Simulation summary

When an iridium-for-zinc substitution in LN-type ZnTiO$_3$ (substitution level 1/8) is calculated with DD-RSH-CAM, the calculated largest E$_g$ near the Fermi energy is 3.374 eV, the calculated energy of the lowest unoccupied state relative to the highest occupied state is 0.000 eV, the total magnetic moment per cell is 1 μB and the largest on-site spin moment is 0.161 μB. When undoped ZnTiO3 (R-3) is measured, the band gap is 3.1 eV.
We ran r2SCAN meta-GGA on the (001) surface of Rh3Ni4 (I4/mmm) (12.2 Å film) and found that its total magnetic moment per atom is 0.92 μ_B/atom.
We ran Stillinger-Weber (force field) on HgZn$_2$S$_3$ (P3m1) and found that its stiffness matrix element C44 is 22.06 GPa, its Poisson's ratio (Hill) is 0.357, its longitudinal wave speed c$_L$ in a polycrystal is 4.705 km/s, its polycrystalline transverse sound velocity is 2.216 km/s and its Θ$_D$ (elastic) is 267.2 K.
We ran r²SCAN-L on a vanadium-for-titanium substitution in MoSi2-type Ti$_2$Pd (doped with 10% vanadium) (remark: doubtful: the average over energy may be far from the value at the Fermi level itself, and can even change the other way) and found that its density of electronic states g(E) within roughly 0.4 eV on either side of the Fermi level is 0.868 states/eV per atom.
We ran DFT-LDA on a bismuth-for-lead substitution (next to 3 S and 3 Se) in Pb$_4$S$_2$SeTe (R-3m) (substitution level 1/16) (remark: doubtful: it includes the strain energy of another functional's geometry) and found that its ΔE$_{sub}$ is 0.92 eV.
We ran r²SCAN+SOC on a selenium-for-tellurium substitution in V$_3$Te (Pm-3n) (substitution level 1/8) and found that its density of electronic states g(E) within roughly 0.4 eV on either side of the Fermi level is 0.607 states/eV per atom.
We ran DFT (PBEsol) on Nb2WMo8 (C2/m) (remark: without LO-TO splitting) and found that its ω$_{max}$(Γ) is 265 cm^-1.
When Ba2LaRuS3O3 (Fmm2) is calculated with r2SCAN meta-GGA, the largest on-site spin moment is 1.602 μB.
When Ca$_2$Ni$_4$CuGe$_3$ (P-4m2) is calculated with r2SCAN meta-GGA, the density of electronic states g(E) within roughly 0.4 eV on either side of the Fermi level is 0.617 states/eV per atom.
We ran HSE06 hybrid DFT on an arsenic-for-silicon substitution in stannite Cu$_2$ZnSiTe$_4$ (I-42m) (substitution level 1/4) and found that its calculated largest E$_g$ near the Fermi energy is 0.244 eV and its calculated energy of the lowest unoccupied state relative to the highest occupied state is 0.000 eV. Experiment gives undoped Cu2ZnSiTe4 (stannite, I-42m) a band gap of 1.47 eV (300 K, direct).
We ran r²SCAN+D3(BJ)-ATM on AgCuS (Pnma) and found that its calculated band gap is 0.66 eV. Experimentally, AgCuS (room-temperature orthorhombic (beta), Cmc21) has a band gap of 0.9 eV (optical diffuse reflectance).
We ran HSE06 hybrid DFT on MnFe$_2$PtNi$_4$ (Amm2) and found that its formation energy per atom is -0.31 eV/atom.
We ran r²SCAN+D3(BJ)-ATM on Ga$_2$Al$_5$GeSb$_8$ (C2) (intermediate pair configuration) and found that its pair interaction energy (negative = attractive) is -0.007 eV.
We ran DFT (PBEsol) on a neutral sulfur vacancy (site 1 of 2) in TlFeS$_2$ (C2/m) (32-site supercell) (remark: doubtful: the cells may be in different spin or electronic states, so their differences needn't come from the stated change) and found that its density of electronic states g(E) within roughly 0.4 eV on either side of the Fermi level is 0.547 states/eV per atom.
When Ta2V (P4/mmm) is calculated with HISS, the volume per atom is 16.5 Å³/atom.
When Ag2V3S6Te (P-62m) is calculated with DFT-LDA, the density of electronic states g(E) within roughly 0.4 eV on either side of the Fermi level is 0.458 states/eV per atom.
We ran HSE06 hybrid DFT on MnPtCu2 (I4/mmm) and found that its calculated band gap is 0.00 eV.
When CoNiCu$_4$(010) surface (Cm) (4.9-Å-thick slab) is calculated with DFT (PBEsol), the work function φ is 4.53 eV.
When Sn substituting for Al (site 3 of 3) in Al6As5Sb (P-4m2) (1 in 12) is calculated with MS-PBEl, the calculated largest E$_g$ near the Fermi energy is 0.954 eV and the calculated energy of the lowest unoccupied state relative to the highest occupied state is 0.000 eV.
We ran r2SCAN meta-GGA on a nitrogen-for-oxygen substitution (site 3 of 4) in ZnO (R3m) (doped with 6.25% nitrogen) and found that its unit-cell parameter a is 3.218 Å, its lattice parameter c is 31.55 Å, its ⟨d⟩ from the doped site to its 4 NNs is 1.932 Å and its volumetric strain based on volume per atom is -0.114 %.
We ran DFT (PBEsol) on an arsenic-for-sulfur substitution (site 3 of 6) in MgCd$_2$Zn$_3$S$_6$ (P3m1) (substitution level 1/24) (remark: doubtful: the moment doesn't fit the electron count, so bands are partly filled on this k-mesh) and found that its total magnetic moment per cell is 0.556 μB and its largest on-site spin moment is 0.160 μB.
When an antimony-for-silicon substitution in Si$_2$SSe$_3$ (Cm) (doped with 25% antimony) is calculated with r²SCAN+D3(BJ), the unit-cell parameter a is 11.29 Å, the unit-cell edge length b is 6.010 Å, the lattice parameter c is 5.953 Å, the ⟨d⟩ from the doped site to its 4 NNs is 2.586 Å and the volumetric strain based on volume per atom is 4.659 %.
We ran r²SCAN+SOC on the (100) surface of Sc2RuZn4 (P4/nmm) (10.0 Å film) and found that its work function φ is 4.07 eV.
When Fe substituting for Ta in Ta2SnO6 (C2/c) (1 in 8) is calculated with RS-DDH (remark: doubtful), the calculated largest E$_g$ near the Fermi energy is 0.550 eV.
When a manganese-for-platinum substitution in FeSi-type PtAl (doped with 12.5% manganese) is calculated with PBEsol+DMFT, the maximum long-time d-shell magnetic moment in the paramagnetic phase is 3.213 μB and the largest instantaneous d-shell magnetic moment is 3.395 μB.
When Pb$_4$SnSe$_5$(110) surface (C2/m) (8.1-Å-thick slab) is calculated with DFT (PBEsol), the surface energy γ is 0.44 J/m^2.
When TiWMoAl(110) surface (F-43m) (6.6-Å-thick slab) is calculated with SOGGA, the work function φ is 4.55 eV.
We ran HSE06 hybrid DFT on NaMgCuF$_6$(11-20) surface (P312) (7.7-Å-thick slab) (remark: doubtful: the run may have ended in a false, metastable or unconverged electronic or spin state) and found that its surface energy γ is 0.72 J/m^2.
We ran SCAN on TiZnGa (P63/mmc) and found that its density of electronic states g(E) within roughly 0.4 eV on either side of the Fermi level is 0.409 states/eV per atom.
When CaAgCuSi$_2$(100) surface (I-4m2) (6.2-Å-thick slab) is calculated with AM05, the density of electronic states g(E) within roughly 0.2 eV on either side of the Fermi level is 0.344 states/eV per atom.
We ran r2SCAN meta-GGA on a selenium-for-phosphorus substitution (next to 2 Al and 2 In) in InAl$_2$P$_2$Sb (Cm) (doped with 8.33% selenium) and found that its unit-cell parameter a is 13.58 Å, its unit-cell edge length b is 4.158 Å, its lattice parameter c is 5.851 Å, its ⟨d⟩ from the doped site to its 4 NNs is 2.634 Å and its volumetric strain based on volume per atom is 0.690 %.
When the (010) surface of Cs2AgCuO4 (Amm2) (10.4 Å film) is calculated with HSE06 hybrid DFT, the calculated band gap is 2.70 eV.